Simulation summary

Task: estimate the PBEsol result for Cl2 Cr1 F4 La1 (I4/mmm) (↑↓↑↓ spin stacking of (110) planes).
Answer: volume per atom 22.4 Å³ per atom

Task: estimate the BEEF-vdW result for Ge2 Ru1 Zr2 (P4/mbm).
Answer: formation energy per atom -0.72 eV/atom

Q: What does HSE06+D3(BJ) give for S3 Ta1 (P2₁/m) (remark: doubtful: it includes the strain energy of another functional's geometry)?
A: The formation energy per atom is -1.02 eV/atom.

Q: What does PBEsol give for BaSr3O8 (Fmmm) (-2% uniaxial strain along [001])?
A: The volume per atom is 15.4 Å³ per atom.

Task: estimate the PET-MAD-S 1.6+D3(BJ) (machine-learned potential) result for Cl3 F3 Ge1 Si1 (C2/m).
Answer: volume per atom 23.3 Å³ per atom

Q: What does HSE06 give for Al1 Co1 Li1 Nb1 (F4̄3m) (uniaxial strain ∥ [110]: -2.4%, transverse dimensions constant)?
A: The E_onset (α = 10 μm⁻¹) is 1.782 eV, the reflectance at 589 nm is 55.02 %, the real part of the complex refractive index at 589 nm is 6.350, the imaginary part of the refractive index at 589 nm is 1.563, the real part of the complex refractive index at 193 nm is 1.684 and the imaginary part of the refractive index at 193 nm is 2.144.

Task: estimate the SevenNet-l3i5 (machine-learned potential) result for Sb4MnSe8 (R-3m) (+2.4% biaxial strain in the (0001) plane, other dimensions held).
Answer: E_strain 8.513 meV atom⁻¹ and mean in-plane normal stress in the tension-positive convention 1.991 GPa

Q: What does PET-MAD-S 1.6 (machine-learned potential) give for Pb1 Sn1 Te4 Zn2 (P3m1)?
A: The formation energy per atom is -0.37 eV/atom.

Q: What does r2SCAN give for Cu6 F8 Sr1 (R3̄) (+2.25% equibiaxial strain in (0001), other strain components zero)?
A: The mean NN distance is 2.015 Å, the shortest center-to-vertex distance in the Cu coordination polyhedron is 1.965 Å and the maximum distance from Cu to its first-shell neighbors is 2.199 Å.

Task: estimate the PBEsol0 result for Cs1 F6 Sn1 Tl1 (P312).
Answer: calculated band-gap energy 6.87 eV

Task: estimate the WC result for Ag3 Hg1 (Pm3̄m).
Answer: density of states within about 0.2 eV of the Fermi energy 0.265 states/eV per atom and mean carrier speed at the Fermi energy 12.28 10⁵ m/s

Task: estimate the r2SCAN result for In1 Lu1 Sr2 Te4 (P2/m).
Answer: mass per unit volume 5.794 g/cm^3, mean NN distance 3.173 Å, lattice constant a 7.820 Å, b-axis lattice constant 4.598 Å, length of lattice vector c 8.205 Å and β (conventional cell) 108.6 deg

Q: What does PBEsol+U give for Ag1 Au4 Eu2 Sn3 (P4̄m2)?
A: The density of states within about 0.2 eV of the Fermi energy is 0.383 states/eV per atom, the spin polarization near E_F is 4.11 % and the largest on-site spin moment is 6.742 μ_B.

Task: estimate the WC result for Hg1 K1 Rb1 Sb1 (P6₃mc) (remark: doubtful: it includes the strain energy of another functional's geometry).
Answer: formation energy per atom -0.32 eV/atom

Q: What does SevenNet-l3i5 (machine-learned potential) give for Al1 Mn1 (Pm3̄m) ((001) plane strained biaxially by +2.4%)?
A: The volume per atom is 13.0 Å³ per atom.

Q: What does LDA give for C₂₆H₈Br₂F₁₄N₂O₄ (P1̄) (under 1 GPa pressure)?
A: The volume per atom is 10.0 Å³ per atom.
Experiment gives C26H8Br2F14N2O4 (P-1) at ambient pressure a volume of 11.57 Å³/atom (100 K, diffraction).

Q: What does PBEsol give for Ba1 Ge2 Mn2 (I4/mmm) (+2% equibiaxial strain in (001), other strain components zero)?
A: The E_strain is 7.560 meV atom⁻¹ and the mean in-plane normal stress in the tension-positive convention is 3.006 GPa.

Q: What does N12 give for Al3 Cu1 Sc2 (P3m1)?
A: The volume per atom is 17.5 Å³ per atom.

Task: estimate the PET-OMAD-S+D3(BJ) (machine-learned potential) result for Ag2 Ge1 S1 Te2 (Cmc2₁) (uniaxial [100] strain of +1.6%).
Answer: volume per atom 25.7 Å³ per atom

Q: What does HSE12 give for Mo1 N1 (P6₃/mmc) (sheared by +4.5% between the [0001] and [112̄0] axes)?
A: The calculated band-gap energy is 0.00 eV.
Experimentally, unstrained Mo1 N1 (phase not stated) has a band gap of 0 eV (a metal, no gap).

Q: What does AM05 give for Br2 O6 Sr1 (C2/c)?
A: The directionally averaged hole effective mass (harmonic mean) is 2.291 m₀.

Task: estimate the r2SCAN result for Ba1 Ga6 Pd1 (P4/mmm) ((001) plane strained biaxially by +1%).
Answer: calculated band-gap energy 0.00 eV

Task: estimate the r2SCAN result for Fr2PdF5 (P4/mmm).
Answer: lattice constant a 6.543 Å, length of lattice vector c 4.327 Å, mass per unit volume 5.803 g/cm^3, mean NN distance 2.296 Å, shortest center-to-vertex distance in the Pd coordination polyhedron 1.967 Å and maximum distance from Pd to its first-shell neighbors 2.163 Å

Task: estimate the MS0 result for Al4 Co1 Cu2 Pt1 (P4mm).
Answer: net magnetization 0.10 μB/atom